Simulation summary

formula & symmetry & system & method & remark & result & expt. \\
\hline
HfZr$_{2}$NbO$_{8}$ & I$\bar{4}$2m, No. 121 & - & PET-OMat-S (machine-learned potential) & - & volume 11 Å³ per atom & - \\
NaNbO3 & R3m & - & GW (G0W0@PBE) & - & calculated smallest direct gap 4.930 eV & NaNbO3 (Pbcm): smallest direct gap = 4.45 eV (295 K, spectroscopic ellipsometry) \\
Mg3Zn2S5 & Immm & - & PBE+D3(BJ) & - & volume 17 Å³ per atom & - \\
ZrTiVN$_{3}$ & P3m1, No. 156 & -0.8% uniaxial strain along [1-100] & DFT-r2SCAN & - & density of states within about 0.2 eV of the Fermi level 0.494 states/eV per atom; energy relative to the unstrained cell 0.800 meV/atom; uniaxial stress, positive in tension -3.073 GPa & - \\
NiAs-type MnSe & P63/mmc & +1% biaxial strain in the (0001) plane & SevenNet-l3i5 (machine-learned potential) & - & volume 19 Å³ per atom & unstrained MnSe (P63mc): volume = 24.70 Å³/atom (diffraction) \\
Zr2VCo3Si3 & Amm2 & - & DFT-PBE & - & volume 14 Å³ per atom & - \\
monoclinic Li2ZrO3 & C2/c & +1% biaxial strain in the (001) plane & DFT-PBEsol & - & calculated band gap 3.9 eV & unstrained Li2ZrO3 (C2/c): smallest direct gap = 5.5 eV (powder, UV-vis diffuse reflectance) \\
ordered Hf$_{0.25}$Ti$_{0.75}$O$_{2}$ & P$\bar{4}$m2, No. 115 & - & GW (G0W0@PBEsol) & - & calculated smallest direct gap 3.899 eV & - \\
ordered Ga$_{0.5}$Al$_{0.5}$As & P$\bar{4}$m2, No. 115 & -4.5% biaxial strain in the (001) plane & DFT-PBEsol & - & strain normal to the (001) plane 4.170 % & - \\
ordered NiGe$_{0.25}$Si$_{0.75}$ & R3, No. 146 & +2.4% uniaxial strain along [1-100], other dimensions held & DFT-PBE & - & density of states within about 0.2 eV of the Fermi level 0.395 states/eV per atom; energy relative to the unstrained cell 4.462 meV/atom; uniaxial stress, positive in tension 5.031 GPa & - \\
GaBP2 & R3m & -2% biaxial strain in the (0001) plane & DFT-PBE & without LO-TO splitting & highest zone-center phonon frequency 714 cm⁻¹ & - \\
YIn2AlO6 & R3 & -0.8% uniaxial strain along [0001] & DFT-PBEsol & - & calculated smallest direct gap 2.490 eV & - \\
Ga$_{2}$B$_{4}$N$_{5}$As & P3m1, No. 156 & - & MACE-MPA-0 (machine-learned potential) & doubtful: it includes the strain energy of another functional's geometry & formation energy -0.5 eV per atom & - \\
Sc$_{2}$AlBiO$_{6}$ & R3, No. 146 & R3 order with 88% unlike pairs & MACE-MPA-0+D3(BJ) (machine-learned potential) & - & energy relative to the R3 order with 100% unlike pairs -15.91 meV/atom & - \\
alpha-cristobalite SiO$_{2}$ & - & - & DFT (LDA) & - & volume 14 Å³ per atom & volume = 14.27 Å³/atom (diffraction) \\
rocksalt PbSe & - & - & GW (G0W0@PBEsol) & - & calculated band gap 0.6 eV & band gap = 0.28 eV (direct) \\
epsilon-InSe & P$\bar{6}$m2, No. 187 & - & MACE-MPA-0+D3(BJ) (machine-learned potential) & - & shear modulus (Hill average) 14.31 GPa; Young's modulus (Hill average) 36.39 GPa; elastic constant C11 65.65 GPa; elastic constant C12 25.80 GPa; elastic constant C13 9.37 GPa; elastic constant C33 35.57 GPa & - \\
CuAl4 & C2/m & at 10 GPa & DFT (LDA) & - & density of states within about 0.2 eV of the Fermi level 0.352 states/eV per atom & - \\
FeCo2PtB4 & Pm & - & DFT-PBEsol & - & formation energy -0.3 eV per atom & - \\
AuMn & Pm$\bar{3}$m, No. 221 & - & DFT-r2SCAN & not the ground state & net magnetic moment 2.2 μB per atom & - \\
osbornite (TiN) & - & -1.5% biaxial strain in the (001) plane & GFN1-xTB (tight binding) & without LO-TO splitting & highest zone-center phonon frequency 323 cm⁻¹ & - \\
zincblende CuI & - & - & GFN1-xTB (tight binding) & - & shear modulus (Hill average) 16.97 GPa; Young's modulus (Hill average) 46.02 GPa; elastic constant C11 66.52 GPa; elastic constant C12 46.50 GPa; elastic constant C44 24.17 GPa & C11 = 45.1 GPa (sphalerite), C12 = 30.7 GPa (sphalerite), C44 = 18.2 GPa (sphalerite) \\
Fe$_{5}$Pt$_{2}$Ni$_{3}$ & P4/mmm, No. 123 & +1% biaxial strain in the (001) plane & DFT-PBEsol & - & net magnetic moment 1.6 μB per atom & - \\
ordered ZrS$_{0.25}$Se$_{1.75}$ & C2, No. 5 & - & DFT-PBE & - & calculated smallest direct gap 1.768 eV & - \\
ordered W$_{0.5}$Mo$_{0.5}$S$_{2}$ & - & nanosheet & DFT-PBE & - & electron affinity 4.0 eV & - \\
Hf3Zr2S3Se7 & P3m1 & -0.75% biaxial strain in the (0001) plane & r2SCAN+D3(BJ) & - & energy relative to the unstrained cell 1.354 meV/atom; mean in-plane stress, positive in tension -1.188 GPa & - \\
GaSe & P-6m2 & - & r2SCAN+rVV10 & - & formation energy -0.7 eV per atom & formation enthalpy = -159 kJ/mol (298 K) \\
paraelectric LiNbO$_{3}$ & - & +3% uniaxial strain along [1-100], other dimensions held & PET-MAD-S 1.6 (machine-learned potential) & - & energy relative to the unstrained cell 7.717 meV/atom; uniaxial stress, positive in tension 7.586 GPa & - \\
ordered Ga$_{1.5}$Al$_{0.5}$O$_{3}$ & Cm, No. 8 & +3% biaxial strain in the (001) plane, other dimensions held & DFT-PBE & - & energy relative to the unstrained cell 20.85 meV/atom; mean in-plane stress, positive in tension 10.37 GPa & - \\
CrZrCN & P4/mmm & - & MACE-MPA-0 (machine-learned potential) & - & shear modulus (Hill average) 149.2 GPa; Young's modulus (Hill average) 365.7 GPa; elastic constant C11 469.4 GPa; elastic constant C12 191.0 GPa; elastic constant C13 69.96 GPa; elastic constant C33 419.9 GPa & - \\
ordered Sc$_{0.75}$In$_{0.25}$N & R$\bar{3}$m, No. 166 & -1% biaxial strain in the (0001) plane & LAK & - & hole mass (harmonic mean over directions) 0.422 m_e & - \\
YSc$_{2}$InN$_{4}$ & R3m, No. 160 & - & DFT-PBE & - & mean electron effective mass 0.42 electron masses & - \\